Task: estimate the MS1 result for C₆H₁₆Al₂Cl₄N₂ [P1̄].
Answer: calculated minimum direct band gap 6.652 eV

Q: What does evGW@r2SCAN give for calcium arsenide (Ca₃As₂) [P6₃/mmc]?
A: The onset energy of strong light absorption (abs. coeff. 10/μm) is 3.630 eV, the reflectance at 589 nm is 17.33 %, the optical constant n at 589 nm is 2.426, the extinction coefficient κ (λ = 589 nm) is 0.000, the optical constant n at 193 nm is 1.852 and the extinction coefficient κ (λ = 193 nm) is 1.717.

Task: estimate the r2SCAN meta-GGA result for Ge₇Si₂C [R3m] (12 GPa).
Answer: relative volume change -10.65 %

Task: estimate the r2SCAN-L result for Ta₄SnC₂As [P6̄m2].
Answer: N(E) within ~0.2 eV of E_F 0.397 states/eV per atom

Task: estimate the r2SCAN meta-GGA result for Nb₅Cr [Cmmm] ((001) in-plane biaxial strain of -1%).
Answer: lattice parameter a 4.658 Å, cell parameter along the b axis 13.19 Å, lattice parameter c 3.271 Å, crystallographic density D_x 8.535 g/cm^3, mean nearest-neighbor separation 2.680 Å and shortest Nb–neighbor distance in the first coordination shell 2.630 Å

Q: What does DFT (PBEsol) give for titanium dioxide (TiO₂) [P6₃/mmc]?
A: The atomic volume is 24.2 A^3/atom.
As measured, TiO2 (P42/mnm) has a volume of 10.41 Å³/atom (diffraction).

Task: estimate the HSE06 hybrid DFT result for Ba4SbTe2I [F222].
Answer: energy relative to the ordered I4/mmm structure 19.59 meV atom⁻¹

Q: What does DFT (PBEsol) give for FePd₆Ni [P4/mmm]?
A: The lattice parameter a is 3.814 Å, the lattice parameter c is 7.612 Å, the crystallographic density D_x is 11.30 g/cm^3 and the mean nearest-neighbor separation is 2.693 Å.

Q: What does DFT (PBEsol) give for LaIrSi [P2₁3] (0.5 GPa)?
A: The N(E) within ~0.4 eV of E_F is 0.403 states/eV per atom.

Q: What does rSCAN give for BAlPSb [P4̄m2]?
A: The N(E) within ~0.2 eV of E_F is 0.108 states/eV per atom.

Task: estimate the DFT (PBEsol) result for BiAlPAs [Cm].
Answer: formation energy from the elements -0.05 eV atom⁻¹

Q: What does PET-OMat-S (machine-learned potential) give for Pb3Mg2Se2Te3 [R3m]?
A: The c44 is 28.58 GPa, the Poisson's ratio ν_H in the Hill approximation is 0.283, the longitudinal wave speed c_L in a polycrystal is 3.291 km s⁻¹, the shear sound speed (polycrystalline) is 1.812 km s⁻¹ and the Θ_D (elastic) is 194.3 K.